First-principles data

IrTa (space group Pnma) by r²SCAN+rVV10 -> volume per atom 16.1 A^3/atom [measured: IrTa (Pmma): volume 15.47 Å³/atom (diffraction)]
AuCuNi2Se8 (space group C2/m) by r²SCAN+rVV10 -> density of states N(E) averaged over approximately E_F ± 0.4 eV 0.464 states/eV per atom
Y2C3N6 (space group C2/m), +2% strain applied along the [010] axis by r2SCAN -> electron effective mass 0.80 m_0
PdIrLa (space group Imma), under biaxial strain of +4.5% in the (001) plane by r2SCAN -> lattice parameter a 5.682 Å, unit-cell edge length b 5.719 Å, unit cell dimension c 7.334 Å, ρ 12.19 g cm⁻³, mean nearest-neighbour distance 2.833 Å, distance from lanthanum to the closest atom in its first coordination shell 3.050 Å